formula  space group  theory  remark  result  lab value
ZrAuHg₄  P6/mmm  SevenNet-l3i5 (machine-learned potential)  -  Voigt–Reuss–Hill shear modulus 7.49 GPa; Hill-averaged Young's modulus 21.75 GPa; C11 88.71 GPa; C12 77.36 GPa; C13 60.49 GPa; C33 109.8 GPa  -
CsAuZnTe₂  Cmme  MACE-MPA-0 (machine-learned potential)  -  Voigt–Reuss–Hill shear modulus 6.75 GPa; Hill-averaged Young's modulus 17.74 GPa; VRH Poisson's ratio 0.314; speed of sound (longitudinal, polycrystalline) 2.067 km s⁻¹; transverse wave speed c_T in a polycrystalline solid 1.076 km s⁻¹; elastic-constant Debye temperature T_D 107.5 K  -
LaTi2PdAu  I4mm  MACE-MPA-0 (machine-learned potential)  -  Voigt–Reuss–Hill shear modulus 8.76 GPa; Hill-averaged Young's modulus 25.48 GPa; C11 106.0 GPa; C12 82.77 GPa; C13 92.27 GPa; C33 103.3 GPa  -
MoSnS₂Te₂  C2  PET-OMat-S (machine-learned potential)  doubtful: the cell is unstable against strain in DFT  Voigt–Reuss–Hill shear modulus 3.67 GPa; Hill-averaged Young's modulus 9.26 GPa; VRH Poisson's ratio 0.264; speed of sound (longitudinal, polycrystalline) 1.723 km s⁻¹; transverse wave speed c_T in a polycrystalline solid 0.976 km s⁻¹; elastic-constant Debye temperature T_D 95.78 K  -
Lu₂PtO₂  I4/mmm  SevenNet-l3i5 (machine-learned potential)  -  Voigt–Reuss–Hill shear modulus 29.98 GPa; Hill-averaged Young's modulus 80.07 GPa; C11 152.7 GPa; C12 83.43 GPa; C13 43.43 GPa; C33 109.3 GPa  -
MgZnSi2P4  I-4  PET-MAD-S 1.6+D3(BJ) (machine-learned potential)  -  Voigt–Reuss–Hill shear modulus 44.30 GPa; Hill-averaged Young's modulus 112.5 GPa; ω_max(Γ) of the simulation cell 478.4 cm⁻¹; E_mix (ref. MgSiP₂ and ZnSiP₂, both I4̄2d) 18.37 meV atom⁻¹; VRH Poisson's ratio 0.270; speed of sound (longitudinal, polycrystalline) 7.029 km s⁻¹  -
In₁₀PN  P2/m  PET-OMAD-S (machine-learned potential)  -  Voigt–Reuss–Hill shear modulus 10.92 GPa; Hill-averaged Young's modulus 30.34 GPa; VRH Poisson's ratio 0.389; speed of sound (longitudinal, polycrystalline) 2.920 km s⁻¹; transverse wave speed c_T in a polycrystalline solid 1.244 km s⁻¹; elastic-constant Debye temperature T_D 146.3 K  -
ZrNb₃O₆  R3̄  SevenNet-0 (machine-learned potential)  -  Voigt–Reuss–Hill shear modulus 44.07 GPa; Hill-averaged Young's modulus 117.9 GPa; C11 178.8 GPa; C12 96.25 GPa; C13 89.93 GPa; C33 176.4 GPa  -
Mg₂Ti₄CN  P3̄m1  MACE-MPA-0 (machine-learned potential)  -  Voigt–Reuss–Hill shear modulus 56.64 GPa; Hill-averaged Young's modulus 146.6 GPa; C11 216.6 GPa; C12 94.01 GPa; C13 60.76 GPa; C33 209.8 GPa  -
MgHgS2  P3m1  PET-OMAD-S (machine-learned potential)  -  Voigt–Reuss–Hill shear modulus 14.56 GPa; Hill-averaged Young's modulus 40.25 GPa; E − E(P4̄m2) -0.29 meV atom⁻¹; VRH Poisson's ratio 0.383; speed of sound (longitudinal, polycrystalline) 3.901 km s⁻¹; transverse wave speed c_T in a polycrystalline solid 1.702 km s⁻¹  -
CsPbAlCl₆  P312  PBEsol  -  Voigt–Reuss–Hill shear modulus 4.34 GPa; Hill-averaged Young's modulus 11.88 GPa; C11 27.71 GPa; C12 20.60 GPa; C13 9.92 GPa  -
Ge6STe5  C2/m  MACE-MPA-0 (machine-learned potential)  -  Voigt–Reuss–Hill shear modulus 31.22 GPa; Hill-averaged Young's modulus 77.55 GPa; VRH Poisson's ratio 0.242; speed of sound (longitudinal, polycrystalline) 3.942 km s⁻¹; transverse wave speed c_T in a polycrystalline solid 2.300 km s⁻¹; elastic-constant Debye temperature T_D 256.6 K  -
ordered TiTe₀.₇₅Se₀.₂₅  C2  PET-OMat-S (machine-learned potential)  -  Voigt–Reuss–Hill shear modulus 59.43 GPa; Hill-averaged Young's modulus 147.5 GPa; VRH Poisson's ratio 0.241; speed of sound (longitudinal, polycrystalline) 5.120 km s⁻¹; transverse wave speed c_T in a polycrystalline solid 2.992 km s⁻¹; elastic-constant Debye temperature T_D 361.4 K  -
Pd₃Ni₃Cu₂AuIn₃  P1̄  PBEsol  -  Voigt–Reuss–Hill shear modulus 61.96 GPa; Hill-averaged Young's modulus 165.2 GPa; ω_max(Γ) of the simulation cell 234.8 cm⁻¹; E_mix (ref. PdNiAuIn and PdNiCuIn, both Pmmm) 9.025 meV atom⁻¹; VRH Poisson's ratio 0.333; speed of sound (longitudinal, polycrystalline) 4.703 km s⁻¹  -
Mg₂AgAlSe₄  I4̄2m  PET-OMAD-S (machine-learned potential)  -  Voigt–Reuss–Hill shear modulus 16.04 GPa; Hill-averaged Young's modulus 43.60 GPa; C11 66.36 GPa; C12 45.91 GPa; C13 44.29 GPa; C33 63.24 GPa  -
LaAgCuGa₃  P6̄m2  PET-MAD-S 1.6 (machine-learned potential)  -  Voigt–Reuss–Hill shear modulus 35.39 GPa; Hill-averaged Young's modulus 90.73 GPa; C11 105.3 GPa; C12 40.65 GPa; C13 47.36 GPa; C33 154.2 GPa  -
AgCd₂Ga  R3m  PET-MAD-S 1.6 (machine-learned potential)  -  Voigt–Reuss–Hill shear modulus 8.23 GPa; Hill-averaged Young's modulus 23.63 GPa; C11 77.57 GPa; C12 53.45 GPa; C13 56.59 GPa; C33 69.16 GPa  -
TiTa2VC2  Pm  PET-OMAD-S (machine-learned potential)  -  Voigt–Reuss–Hill shear modulus 111.8 GPa; Hill-averaged Young's modulus 283.7 GPa; VRH Poisson's ratio 0.268; speed of sound (longitudinal, polycrystalline) 5.763 km s⁻¹; transverse wave speed c_T in a polycrystalline solid 3.243 km s⁻¹; elastic-constant Debye temperature T_D 461.5 K  -
B20 CoSi  -  PBEsol  -  Voigt–Reuss–Hill shear modulus 128.2 GPa; Hill-averaged Young's modulus 327.0 GPa; C11 407.9 GPa; C12 159.0 GPa; C44 130.8 GPa; VRH Poisson's ratio 0.275  C11 345.3 GPa (single crystal, 300 K), C12 131.3 GPa (single crystal, 300 K), C44 115.9 GPa (single crystal, 300 K)
La₂CuAuZn₄Sn₂  Amm2  PET-OMAD-S (machine-learned potential)  -  Voigt–Reuss–Hill shear modulus 27.82 GPa; Hill-averaged Young's modulus 74.57 GPa; ω_max(Γ) of the simulation cell 224.8 cm⁻¹; VRH Poisson's ratio 0.340; speed of sound (longitudinal, polycrystalline) 3.714 km s⁻¹; transverse wave speed c_T in a polycrystalline solid 1.828 km s⁻¹  -
Li₂InGaTe₄  I4̄  MACE-MPA-0 (machine-learned potential)  -  Voigt–Reuss–Hill shear modulus 12.05 GPa; Hill-averaged Young's modulus 31.24 GPa; C11 34.01 GPa; C12 18.68 GPa; C13 22.17 GPa; C33 38.05 GPa  -
Ba₄As₂ClBr  P2/m  SevenNet-l3i5 (machine-learned potential)  -  Voigt–Reuss–Hill shear modulus 14.14 GPa; Hill-averaged Young's modulus 36.54 GPa; VRH Poisson's ratio 0.292; speed of sound (longitudinal, polycrystalline) 3.286 km s⁻¹; transverse wave speed c_T in a polycrystalline solid 1.782 km s⁻¹; elastic-constant Debye temperature T_D 176.1 K  -
InGaS₂Se  Cmc2₁  SevenNet-0+D3(BJ) (machine-learned potential)  -  Voigt–Reuss–Hill shear modulus 15.64 GPa; Hill-averaged Young's modulus 40.44 GPa; VRH Poisson's ratio 0.293  -
AlVO₄  Fd3̄m  PET-MAD-S 1.6 (machine-learned potential)  -  Voigt–Reuss–Hill shear modulus 66.20 GPa; Hill-averaged Young's modulus 178.7 GPa; C11 323.6 GPa; C12 93.22 GPa; C13 179.8 GPa; C33 235.3 GPa  -